## Ga3ZnY3Ge2 [P-62m], (10-10) surface plane, 18.3 Å thin film
r2SCAN+SOC results
vacuum work function: 3.0 eV

## chalcopyrite GaCuSe2 [I-42d], Ta_Ga, on 1 of 10 sublattice sites
HSE06 results
remark: doubtful
computed widest DOS gap near the Fermi level EF: 0.645 eV
experiment: undoped GaCuSe2 (I-42d): band gap = 1.6 eV

## CoBaSO [P21/m], Na_Ba, on 1 of 8 sublattice sites
HSE06 results
computed widest DOS gap near the Fermi level EF: 2.021 eV
computed gap between the highest occupied and lowest unoccupied levels: 2.021 eV
net spin magnetisation per cell: 1 μ_B
highest spin magnetic moment among all atomic sites: 2.799 μ_B
experiment: undoped CoBaSO (Cmcm): band gap = 1.3 eV (single crystal, 295 K, optical conductivity from reflectance)

## SbTe [P-3m1], Cr_Sb (site 3 of 3), on 1 of 18 sublattice sites
PBEsol+DMFT results
highest long-lived on-site d-electron moment in the paramagnetic (PM) phase: 4.067 μ_B
largest instantaneous d-electron local moment: 4.192 μ_B

## Hg2Zn3Se5 [Cm]
mTASK results
computed widest DOS gap near the Fermi level EF: 1.362 eV
computed gap between the highest occupied and lowest unoccupied levels: 1.362 eV

## TeAsI [C2/m], neutral Li_i, 36-atom host supercell, chemical potentials taken from the elemental phases
PBEsol+D3 results
remark: doubtful: it includes the strain energy of another functional's geometry
formation energy E_f: -1.3 eV

## RhIr4Mo5 [P4/mmm], (110) surface plane, 7.7 Å thin film
BEEF-vdW results
remark: doubtful: it includes the strain energy of another functional's geometry
surface energy γ: 3.1 J m-2

## TaVO4 [P21/c], (010) surface plane, 7.0 Å thin film
LDA results
vacuum work function: 5.3 eV

## UB2O6, nanosheet
N12 results
electron affinity (EA): 5.7 eV

## In7GeN6As2 [P1], short dopant–dopant distance
HSE06 results
remark: doubtful: it includes the strain energy of another functional's geometry
E_int of the pair (< 0 for attraction): -0.240 eV

## Sn2Se3 [Pnma], (010) surface plane, 8.0 Å thin film
HSE06 results
remark: doubtful: the cells may differ in a second way, such as a distortion that only some of them made, so their differences needn't come from the stated change
electron affinity (EA): 3.6 eV

## ZnCd5S5Te [P3m1], Tl_Cd (site 3 of 5), on 1 of 20 sublattice sites
AM05 results
remark: doubtful: the moment doesn't fit the electron count, so bands are partly filled on this k-mesh
net spin magnetisation per cell: 0.552 μ_B
highest spin magnetic moment among all atomic sites: 0.115 μ_B

## Bi2CdZn3Na2K2Sb2 [Cm]
r2SCAN results
excess enthalpy over a mechanical mixture of P3m1 KNaCd2BiSb and P3m1 KNaZn2BiSb: 11.40 meV/atom

## Al3Ga5AsSb7 [Pmm2], neutral V_Ga (site 2 of 3), 32-atom host supercell, chemical potentials taken from the elemental phases
HSE06 results
remark: doubtful: it includes the strain energy of another functional's geometry
formation energy E_f: 3.0 eV

## CdK2AsH [P21/m], neutral V_H, 30-atom host supercell, chemical potentials taken from the elemental phases
r2SCAN results
formation energy E_f: 0.8 eV

## Pd5Sn [Cmmm]
rev-vdW-DF2 results
remark: doubtful: it includes the strain energy of another functional's geometry
ΔHf: -0.2 eV per atom

## Ru5Nb2Ta [Pbam], W_Ta, on 1 of 4 sublattice sites
PBEsol results
ΔE_sub: 0.8 eV

## stannite Cu2HgSiTe4 [I-42m]
r2SCAN results
unit-cell edge length a: 6.151 Å
length of lattice vector c: 11.85 Å
experiment: a = 6.092, c = 11.831 Å (stannite, 300 K)

## GaCr2Ti2S8 [Imm2], Se_S (next to 2 Cr, 1 Ga and 1 Ti), on 1 of 16 sublattice sites
PBEsol results
ΔE_sub: 0.4 eV

## Sn8AuNiSb10 [Cmmm]
PET-OMat-S (machine-learned potential) results
θD from the mean sound velocity: 162.1 K

## AlB2-type ZrB2
r2SCAN+SOC results
DOS near EF (about ±0.4 eV): 0.098 states/eV per atom

## HfTa2NbC4 [Pmm2], Sn substituting for Ta (site 2 of 2), 1 in 8
r2SCAN+SOC results
remark: doubtful: it includes the strain energy of another functional's geometry
ΔE_sub: 5.5 eV

## L12 Pd3Fe, Ag_Fe, on 1 of 8 sublattice sites
r2SCAN results
ΔE_sub: 0.3 eV

## c-Zr3N4 [I-43d], K_Zr, on 1 of 12 sublattice sites
LDA results
computed widest DOS gap near the Fermi level EF: 1.036 eV
computed gap between the highest occupied and lowest unoccupied levels: 0.000 eV
experiment: undoped Zr3N4 (cubic Th3P4 type, I-43d): band gap = 1.6 eV (direct; spectroscopy combined with theory, soft X-ray spectroscopy)